amorphous Si3N4, surface groups: 4.3 NH2/nm² + 4.3 NH/nm², reaction N-H* + Hf(NEtMe)4 → N-Hf(NEtMe)3* + HNEtMe (Hf(NEtMe)4 = tetrakis(ethylmethylamido)hafnium) at a full inhibitor layer of acetic acid (bound by AcOH + NH2* → C2H3O2* + NH3; 4.3 per nm²), less one molecule per cell,, 1.16 nm² cell, gas at 10 Pa
functional: transition-state theory on optB88-vdW//r²SCAN+rVV10
remark: not checked against measurements; its edge-sharing tetrahedra may be unusually reactive; one patch of a glass that a learned potential made; the slab has a lower form; with estimated vibrations
common logarithm of the rate coefficient for the reverse process (per second) at 250 °C: 12.6
base-10 logarithm of the reactive sticking coefficient, 250 °C: -7.9

the gas-phase dissociation AsOBr → AsBr + O
functional: PBE0-D3(BJ)//ωB97X-D3(BJ)
remark: not checked against measurements
bond dissociation energy (BDE) at 0 K: 4.93 eV

ordered Hf0.5Zr0.5O2 (Pc), La-H pair (La(Hf)–H(i)), an ordered alloy, in its lowest form at each charge
functional: r2SCAN meta-GGA
remark: not checked against measurements
P_min (q = 0), lowest principal value of the elastic dipole tensor P_ij (P > 0 for expansion): 17.7 eV
intermediate principal elastic dipole component, charge 0 (sign convention: positive = expansive): 21.4 eV
P_1 in the 0 charge state (elastic dipole principal values ordered P_1 ≥ P_2 ≥ P_3, positive for dilatation of the crystal): 22.9 eV

insertion channel of the gas-phase SiH2 + AlH(CH3)2 reaction leading to AlH(SiH2CH3)(CH3)
functional: CCSD(T)//ωB97X-D3(BJ)
reaction enthalpy ΔH_r (298 K): -215.4 kJ mol⁻¹

bare W(110) versus amorphous Si3N4 with 4.3 NH2 and 4.3 NH per nm², initial uptake of bis(tert-butylimido)bis(dimethylamido)molybdenum after the inhibitor trimethoxy(propyl)silane (100 Pa; a layer with a one-molecule gap in each cell wherever it stays), precursor at 10 Pa
functional: transition-state theory on optB88-vdW//r²SCAN+rVV10 (no better than guessing on published processes)
remark: r2SCAN+rVV10 missed its lab check on sticking probabilities; first steps on ideal surfaces, not a film's selectivity; one patch of a glass that a learned potential made; the limits are for a further step that takes 1 s or no time; the slab has a lower form; this approach missed its lab check on selectivity
lower limit of the common logarithm of the W(110)-to-Si3N4 uptake-rate ratio at 150 °C: 1.1
log10(uptake rate on W(110) / uptake rate on Si3N4) at 150 °C, upper limit: 2.8

P at the Σ7 (321)[-111] symmetric tilt grain boundary in bcc W, one solute atom per 0.94 nm²
functional: GGA-PBEsol
remark: the same calculation in r2SCAN missed its lab check
segregation energy at the preferred site with respect to the substitutional position in bulk W (negative = exothermic): -2.24 eV

amorphous oxide with a metal composition of In:Ga:Zn = 1:3:6, Zn atom (bonded to 5 O; 3.50 Å from the defect) at an O vacancy holding two H (charge 0; as two H on metals; the missing O was bonded to 1 In, 1 Ga and 2 Zn; nearest metals Ga at 1.8 Å, Zn at 1.8 Å, Zn at 2.5 Å, In at 2.9 Å and Zn at 3.5 Å)
functional: r2SCAN meta-GGA
remark: not checked against measurements; a learned potential made the glass; includes a lasting rearrangement of the glass; with the core hole its sign may differ
ΔE_B(Zn 1s, initial state) with respect to the pristine-film Zn average: 0.03 eV
defect-induced initial-state shift in the Zn 1s binding energy of the same atom: -0.07 eV

gas-phase reaction ReMe(CO)5 → Re(CO)5 + Me
functional: a collision-limit estimate on PBE0-D3(BJ)
remark: not checked against measurements
log10 of an upper bound on the high-pressure rate constant in s⁻¹ at 200 °C: -6.1
log10 of an upper bound on the high-pressure rate constant in s⁻¹ at 300 °C: -1.8
log10 of an upper bound on the high-pressure rate constant in s⁻¹ at 400 °C: 1.2

4H-SiC(0001), with one OH on each top Si atom, band of the Si-O stretch of OH bonded to Si (mixed with the motion of the slab's own bonds; the higher in wavenumber of 2 such; one mode per cell), 1.0 nm² cell
functional: rev-vdW-DF2
remark: an idealized termination
mean length of the bonds involved in the stretch: 1.670 Å

reaction 2 Al3Ta(s) + Ta(CH3O)5(g) → 5/3 Al2O3(s) + 2/3 Al4C3(s) + 3 TaC(s) + 15/2 H2(g)
functional: r²SCAN+rVV10//rev-vdW-DF2
remark: this method missed its lab check, putting depositions too far uphill
reaction energy without zero-point or thermal corrections: -14.69 eV
reaction free energy at 200 °C with each gas at 1 bar: -18.92 eV
reaction free energy at 300 °C with each gas at 1 bar: -19.45 eV
reaction free energy at 400 °C with each gas at 1 bar: -19.99 eV

non-crystalline AlN, reaction Al-N + NH3 → Al-NH2 + H-N of one molecule with one Al-N bond, at one 1.9 Å bond picked as typical, with the attacked Al bonded to 4 N, and the leaving N to 4 Al at angles of 112°, 116° and 121° to the bond
functional: r²SCAN on r²SCAN+rVV10 geometries
remark: the same calculation in r2SCAN+rVV10 missed its lab check on reaction energies; a learned potential made the glass; other bonds change too; the search is unsure in glasses with a metal; the attacked bond doesn't fully break
reaction energy relative to the gas-phase molecule and the pristine glass (negative = exothermic): 2.06 eV

one H2 molecule on free-standing monolayer h-BN with a single B vacancy
functional: rev-vdW-DF2 on r²SCAN+rVV10 geometries
remark: r2SCAN+rVV10 missed its lab check on the few such cases measured; the molecule can also react with the sheet
E(physisorbed system) − E(clean surface) − E(free adsorbate): -0.068 eV

InGaZnO4 (IGZO) (P2/m), N on the O site (NO), Ga and Zn ordered in rows, charge +1, spin 1, on the O site with 2 Ga and 2 Zn at a mean 1.99 Å, about Cs symmetry, nucleus: Zn with 3 O at 1.95 to 1.97 Å and 1 N at 2.04 Å, 2.04 Å from the atom with the most spin, mean of 2 alike
functional: r²SCAN on HSE06 geometries
remark: this charge is never the stable one; the isotropic part lacks core polarization
isotropic hyperfine coupling constant of ⁶⁷Zn: -20.0 MHz
axial component (A∥ − A_iso)/2 of the ⁶⁷Zn hyperfine tensor: 3.95 MHz

step TiF2* + H* → TiF* + HF* on the Si-terminated (111) facet of the C54 phase of TiSi2
functional: r²SCAN+rVV10//rev-vdW-DF2
remark: the same calculation in rev-vdW-DF2 missed its lab check; the saddle is only one stage's, and another may be higher; DFT didn't follow the whole path
activation energy E_a (reference: reactants adsorbed separately): 1.41 eV

a-In-Zn-O (cation ratio In:Zn = 1:3), Zn atom (bonded to 4 O; 2.92 Å from the defect) at an O vacancy (charge 0; the missing O was bonded to 2 In and 2 Zn; nearest metals Zn at 1.6 Å, Zn at 1.8 Å, In at 1.9 Å, In at 2.8 Å and Zn at 2.9 Å)
functional: HSE06 on r²SCAN geometries
remark: such values missed their lab check; a learned potential made the glass
electric quadrupole interaction constant C_Q(⁶⁷Zn): 35.3 MHz

α-cristobalite SiO2(101) surface with a single-silanol density of 4.9 nm⁻², reaction O-SiMe2(NMe2)* + MeOH → O-SiMe2(OMe)* + HNMe2 (co-reactant's ligand exchange; following O-H* + SiMe2(NMe2)2 → O-SiMe2(NMe2)* + HNMe2; the grafted Si is bonded to one O of the surface), 1.63 nm² cell
functional: r²SCAN+rVV10
remark: not checked against measurements; includes a rearrangement after desorption; the by-product is still bonded
desorption energy of the gas-phase product: -0.57 eV

gas-phase dissociative ionization e⁻ + WOCl4(NHMe2) → WCl4(NHMe2)⁺ + O + 2 e⁻
functional: PBE0-D3(BJ)//ωB97X-D3(BJ)
remark: not checked against measurements
thermodynamic threshold (T = 0 K): 12.96 eV

MoCl5 on a (2×2)-O overlayer at fcc hollows on Ir(111), θ_O = 1/4 ML, coverage 0.98 per nm², intact
functional: vdW-DF2
remark: not checked against measurements; at best metastable, as a reacted form is lower in r2SCAN+rVV10; a bond of the surface opens
E_ad (negative values indicate attraction to the surface): -2.38 eV

O vacancy near the interface of SiO2 on the polar faces of GaN, 4.8 Å into the amorphous SiO2 from interface 2, the N face, (000-1), of GaN against SiO2, at a site bonded to 2 Si
functional: HSE06 hybrid DFT
remark: one site in one model; a metastable level; this method missed its lab check
+1/0 CTL relative to the GaN VBM: 0.94 eV
distance below the GaN CBM of the Fermi level at which charge states +1 and 0 have equal formation energy: 2.27 eV
E_t − E_v (+1/0), a-SiO2: 1.97 eV
energy from the +1/0 transition level up to the amorphous SiO2 CBM: 5.51 eV

isolated system of one neutral niobium atom and one neutral lutetium atom, lowest electronic state found, spin-unrestricted
functional: scalar-relativistic r²SCAN
⟨S²⟩ at 1.4 Å: 1.01
⟨S²⟩ at 1.5 Å: 1.01
⟨S²⟩ at 1.6 Å: 1.01
⟨S²⟩ at 1.8 Å: 1.01
⟨S²⟩ at 2 Å: 2.04
⟨S²⟩ at 2.2 Å: 2.09

amorphous In-Ga-Zn oxide (In:Ga:Zn = 10:1:1), O atom (bonded to 4 In; 3.25 Å from the defect) at an O vacancy (charge 0; the missing O was bonded to 3 In; nearest metals In at 1.9 Å, In at 2.0 Å, In at 2.3 Å, In at 3.5 Å and In at 3.8 Å)
functional: LAK on r²SCAN geometries
remark: such values missed their lab check; a learned potential made the glass; it may ionize in a larger cell
¹⁷O quadrupole coupling constant (C_Q): 2.94 MHz

gaseous CBr2, name: dibromomethylene
functional: ωB97X-D3(BJ)
Hirshfeld charge on C: -0.09 e
Hirshfeld (stockholder) charge of each Br atom: 0.04 e

bare wurtzite ZnO(10-10), ordered monolayer of the thiol C12H26S (R-SH → RS* + H*, R = dodecyl, H* on a surface anion), 4.47 molecules per nm², 3 per cell
functional: rev-vdW-DF2
remark: this kind of calculation missed its lab check; such tilts were far too large
average chain tilt angle with respect to the surface normal: 39.3 degrees

GeH2I → GeH2 + I (gas phase)
functional: B2GP-PLYP-D3(BJ)//ωB97X-D3(BJ)
remark: not checked against measurements
bond dissociation energy (BDE) at 0 K: 1.89 eV

bare monoclinic ZrO2(-111), ordered monolayer of the phosphonic acid C4H11O3P (R-PO(OH)2 → RPO3H* + H*, R = butyl, H* on a surface anion), 2.25 molecules per nm², 1 per cell
functional: rev-vdW-DF2
remark: not checked against measurements; protons moved, so the layer isn't quite the equation's product
average reaction energy per adsorbate (uncoated surface and gas as reference, negative = favourable): -3.75 eV
grafting energy per unit area from the vapour onto the ungrafted surface (negative = favourable): -8.5 eV/nm²

HfSiO4 on (001) silicon, mean line of the regular Hf atoms inside the amorphous HfSiO4 in a stack
functional: PBEsol ΔSCF on HSE06 geometries
remark: one small model of the interface
difference of the Hf 4f binding energy from that of gaseous HfF4 (the solid's counted from the valence band maximum of Si, and the gas's from the vacuum level): -7.85 eV

decomposition of adsorbed CO2 to adsorbed CO and adsorbed O on the silicon-terminated (10-11) face of hexagonal MoSi2
functional: harmonic transition-state theory on RPBE//rev-vdW-DF2
remark: the reactant is unbound in this method, so this means little
log10(k_1/s⁻¹), forward step, T = 200 °C: 11.9
log10(k_1/s⁻¹), forward step, T = 300 °C: 12.4
log10(k_1/s⁻¹), forward step, T = 400 °C: 12.7

EtSH adsorbed on chlorinated monoclinic HfO2(-111), with 2.3 terminal Cl and 6.9 bridging Cl per nm², coverage 0.76 per nm², intact
functional: rev-vdW-DF2//r²SCAN+rVV10
remark: not checked against measurements
E_ad (negative values indicate attraction to the surface): -0.38 eV

one added water molecule (whole or as two hydroxyls) in amorphous Ga-Zn oxide (Ga:Zn = 1:2), at a site beside a void where it rests at charge 0 as two hydroxyls, with O bonded to Ga at 1.90 Å, Zn at 2.02 Å, Zn at 2.43 Å, and O bonded to Zn at 1.96 Å, Zn at 1.97 Å
functional: HISS
remark: a learned potential made the glass; not checked against measurements, and a related check on crystals missed; one site in one model
energy of two hydroxyls relative to the intact molecule: -0.53 eV

hexagonal close-packed lead
functional: GGA-PBEsol
remark: not checked against measurements; the lattice has imaginary phonons at 295 K in one or more functionals
combined area of the spin-up and spin-down Fermi surfaces: 36.8 Å⁻²
average carrier speed at the Fermi level: 13.5 ×10⁵ m/s
Fermi-level DOS per atom: 0.530 states/(eV atom)

NaZnSb (sodium zinc antimonide) (P4/nmm)
functional: r2SCAN meta-GGA
cell parameter a: 4.422 Å
c-axis length: 7.442 Å
expt.: a = 4.42, c = 7.478 Å (tetragonal PbClF (Cu2Sb) type, single crystal, 173 K, single-crystal X-ray diffraction)

amorphous Al2O3 with 7.2 OH per nm², MoOCl4 adsorbed on a full inhibitor layer of bis(dimethylamino)dimethylsilane (bound by SiMe2(NMe2)2 + H* → SiC4H12N* + C2H7N; 1.8 per nm²), less one molecule per cell,, 1.11 nm² cell
functional: transition-state theory on rev-vdW-DF2//r²SCAN+rVV10
remark: not checked against measurements; one patch of a glass that a learned potential made; the slab has a lower form; with estimated vibrations
Arrhenius desorption activation energy of the intact molecule at 400 °C: 0.73 eV
log10 of the first-order rate constant for molecular desorption in s⁻¹ at 250 °C: 10.5
log10 of the first-order rate constant for molecular desorption in s⁻¹ at 400 °C: 12.1
log10 of the first-order rate constant for molecular desorption in s⁻¹ at 550 °C: 13.1